Simulation summary

PBE gives RhCo2Pt3(101) (P4/mmm, No. 123) (film thickness 10.6 Å) a surface energy γ of 2.0 J/m^2.
PBEsol gives a sheet of W2MoTeS2Se3 (remark: doubtful) an electron affinity (EA) of 3.8 eV.
In experiments on undoped CuInS2 (I-42d), the band gap is 1.5 eV (optical absorption and thermoreflectance). PBE predicts that Cu-site Cd in CuInS2 (P6_3/mmc, No. 194) (1-in-8 replacement) has a theoretical widest gap in the density of states around EF of 0.497 eV and a theoretical HOMO-LUMO energy gap ΔEHL of 0.000 eV.
PET-OMat-S (machine-learned potential) predicts that TaW2N3 (P-6m2, No. 187) has a formation energy per atom of -0.5 eV/atom.
PET-MAD-S 1.6 (machine-learned potential) gives Ta2W2TiC5 (I4/mmm, No. 139) a formation energy per atom of -0.4 eV/atom.
PBE predicts that IrNiGe2(100) (Pmn2_1, No. 31) (film thickness 7.3 Å) has a workfunction of 4.6 eV.
PBE gives the (11-20) surface of InGaNAs (R3m) (5.6 Å film) a theoretical minimum direct band gap of 0.658 eV.
PBEsol predicts that RuRhGa2(110) (Fm-3m, No. 225) (film thickness 10.6 Å) has a mean distance to the closest neighbouring atom of 2.551 Å, an extent of the slab's atomic coordinates along the surface normal of 8.617 Å and a minimum distance between any two atoms of 2.519 Å.
PBEsol gives Cd3Zn2S3Se2(11-20) (R3m, No. 160) (film thickness 4.1 Å) a mean distance to the closest neighbouring atom of 2.356 Å, an extent of the slab's atomic coordinates along the surface normal of 2.463 Å and a minimum distance between any two atoms of 2.257 Å.
PBEsol gives Al2GaAs3(010) (Imm2, No. 44) (film thickness 12.2 Å) (remark: doubtful: it includes the strain energy of another functional's geometry) a surface energy γ of 0.8 J/m^2.
WC gives InBi (F-43m, No. 216) (remark: doubtful) a density of states N(E) averaged over approximately EF ± 0.2 eV of 0.089 states/eV per atom.
GFN1-xTB (tight binding) predicts that a neutral vacancy on the Si sublattice (site 1 of 3) in ordered Ge0.125Si0.875 (R3, No. 146) (simulation box of 32 atoms) has a density of states N(E) averaged over approximately EF ± 0.4 eV of 0.290 states/eV per atom.
As measured, InP (F-43m) has a work function of 4.65 eV ((110) face). rSCAN gives rock-salt InP(110) (film thickness 5.8 Å) a workfunction of 4.8 eV.
PBE predicts that Hf2P3I3 (Pm, No. 6) has a density of states N(E) averaged over approximately EF ± 0.2 eV of 0.196 states/eV per atom.
PBEsol predicts that Au substituting for Pd in Mg2Pd3O8 (P63mc) (1 in 6) has a substitution energy E_sub of 1.8 eV.
LDA gives TiCuAl(11-20) (P3m1, No. 156) (film thickness 5.6 Å) a workfunction of 3.6 eV.
PBEsol predicts that neutral O in an interstitial position in Co2Sb (P4/nmm, No. 129) (simulation box of 24 atoms) (remark: doubtful) has a total spin moment ms of the cell of 9.576 μB.
PET-MAD-S 1.6 (machine-learned potential) gives the (110) surface of V2N (I41/amd) (7.0 Å film) a surface energy γ of 3.2 J/m^2.
WC predicts that a (10-10) film of BN (approximately 9 Å thick) has a theoretical minimum direct band gap of 4.608 eV.
PBEsol predicts that the (110) surface of SnSiO4 (C2221) (10.2 Å film) has a surface energy γ of 0.5 J/m^2.
PBE+D3(BJ) predicts that CrSiTe3 (R-3, No. 148) (remark: doubtful: the gap is so narrow that the bands may be inverted) has a hole effective mass (harmonic mean over directions) of 0.637 m0.
PBEsol gives MnVInB2 (C2/m, No. 12) a density of states N(E) averaged over approximately EF ± 0.4 eV of 0.683 states/eV per atom, a degree of spin polarisation around EF of 3.75 %, a max. atomic spin moment ms of 0.213 μB and an E_mix (ref. Mn2InB2 and V2InB2, both Cmmm) of 14.35 meV/atom.
PBEsol gives Mo substituting for Nb in NbC (I4/mmm) (under -0.8% of biaxial strain in the (001) plane, 1 in 16) an a-axis lattice constant of 3.116 Å, a lattice parameter c of 4.451 Å, a mean dopant–neighbour distance over the 6 closest atoms of 2.202 Å and a lattice volume change on a per-atom basis of -0.251 %.
As measured, LaSb2 (Cmce) has a formation enthalpy of -276 kJ/mol (300 K, direct-reaction isoperibol calorimetry). r2SCAN predicts that LaSb2 (Cmce, No. 64) has a formation energy per atom of -1.0 eV/atom.